ordered Ga<sub>0.25</sub>Al<sub>0.25</sub>In<sub>0.5</sub>As<sub>0.5</sub>P<sub>0.25</sub>Sb<sub>0.25</sub> (Pm) by M06-SX => atomic volume 26.1 Å³/atom
Hg<sub>2</sub>CdSTe<sub>2</sub> (C222) by DFT-r2SCAN => D<sub>calc</sub> 7.729 g cm⁻³, mean NN distance 2.745 Å, a-axis lattice constant 4.551 Å, b-axis length 7.540 Å, c-axis length 10.03 Å, mean Hg-site bond distance (CN = 4) 2.760 Å
Au2AgCu (P4/mmm) by DFT-PBEsol => Debye temperature from elastic wave velocities 202.4 K
intermetallic PdPtAgAl (I4/mmm) by DFT-r2SCAN (remark: without LO-TO splitting) => maximum zone-center phonon frequency (no LO-TO splitting) 348 cm-1
zinc-blende BP (F-43m), -1.2% biaxial strain in the (111) plane by DD-RSH-CAM => computed lowest direct bandgap 4.218 eV; vs experimental value: BP (F-43m): smallest direct gap 4.25 eV (film, photo- and electroreflectance)
NaAl2S3I (Cm), -1.5% biaxial strain in the (001) plane by DD-r2SCANH => computed energy band gap 4.57 eV
Hf4RhZn (P4/mmm), +2% biaxial strain in the (001) plane by TM => atomic volume 19.0 Å³/atom
Zr<sub>2</sub>TiVN<sub>4</sub> (zirconium titanium vanadium nitride) (P3m1), at the lattice parameters of Zr<sub>2</sub>TiNbN<sub>4</sub> by DFT-r2SCAN (remark: doubtful) => room-temperature resistivity 154.2 μΩ-cm
AlGa<sub>5</sub>PN<sub>5</sub> (P3m1) by DFT-PBEsol => lowest optical phonon frequency at Γ (imaginary shown as negative) 57.66 cm-1
CaZnO<sub>2</sub> (calcium zinc oxide) (P3<sub>1</sub>21) by DFT-r2SCAN => E<sub>f</sub> -2.33 eV per atom
AuCs<sub>5</sub>O<sub>2</sub>Te (P4/mmm) by DFT-HSE06 => computed lowest direct bandgap 2.240 eV
ThLi<sub>2</sub>GeSe<sub>3</sub>S (Pm) by revTPSS (remark: doubtful: it includes the strain energy of another functional's geometry) => ΔH<sub>mix</sub> relative to Li<sub>2</sub>ThGeSe<sub>4</sub> (P2/m) and Li<sub>2</sub>ThGeS<sub>4</sub> (P2/m) -6.289 meV per atom
PtVS<sub>2</sub>Se<sub>2</sub> (P3m1) by MS2 => density of states N(E) averaged over approximately E<sub>F</sub> ± 0.2 eV 0.379 states/eV per atom, spin polarisation in the vicinity of the Fermi level 66.05 %, largest local spin magnetic moment μ<sub>spin</sub> 1.405 Bohr magnetons
Li<sub>5</sub>PSe (P4/mmm) by MACE-MPA-0 (machine-learned potential) => E<sub>f</sub> -0.88 eV per atom
Cs<sub>4</sub>I<sub>3</sub>F (Pm-3m) by DFT-r2SCAN => D<sub>calc</sub> 3.557 g cm⁻³, mean NN distance 3.788 Å, a-axis lattice constant 7.576 Å, average bond length from F to its 6 closest atoms 3.788 Å, average bond length from I to its 6 closest atoms 3.788 Å
ordered In<sub>0.25</sub>Ga<sub>0.75</sub>P<sub>0.75</sub>As<sub>0.25</sub> (Amm2), under uniaxial strain of -1% in the [001] direction by DFT-PBEsol (remark: without LO-TO splitting) => maximum zone-center phonon frequency (no LO-TO splitting) 358 cm-1